First-principles data

Task: estimate the GGA-PBE result for ordered In$_{0.5}$Ga$_{0.5}$As$_{0.5}$Sb$_{0.5}$ in Pmm2.
Answer: V/N 29.8 Å3/atom

Q: What does GGA-PBEsol give for the CoFe(010) surface in Cmmm (12.0 Å film)?
A: The average nearest-neighbor distance is 2.400 Å, the distance between the top and bottom atomic planes of the slab is 10.11 Å and the smallest interatomic separation is 2.357 Å.

Task: estimate the SevenNet-l3i5 (machine-learned potential) result for the (11-20) surface of HfZrCN in P3m1 (8.0 Å film).
Answer: surface energy per unit area 2.32 J/m^2

Task: estimate the GGA-PBE result for the In$_2$GaP$_2$Sb(11$\bar{2}$0) surface in P3m1 (6.4 Å film).
Answer: theoretical VBM–CBM gap 0.54 eV

Q: What does PET-OMAD-S (machine-learned potential) give for K3NaCu4Mo4N8 in I-4m2?
A: The formation enthalpy is -0.03 eV per atom.

Task: estimate the GGA-PBEsol result for the GaP(110) surface (7.7 Å film).
Answer: E$_{vac}$ − E$_{CBM}$ 4.24 eV
As measured, it has an electron affinity of 3.74 eV ((110) face, photoemission ionisation energy less the band gap).

Task: estimate the rSCAN result for Pb substituting for Ga (next to 1 As and 3 P) in Ga2AlP2As in P3m1 (1 in 8) (remark: doubtful: the moment doesn't fit the electron count, so bands are partly filled on this k-mesh).
Answer: theoretical width of the largest electronic gap close to E$_F$ 0.609 eV and theoretical gap between the highest occupied and lowest unoccupied levels 0.000 eV

Q: What does optB88-vdW give for Pb2Si3CGe4 in Cm?
A: The V/N is 22.5 Å3/atom.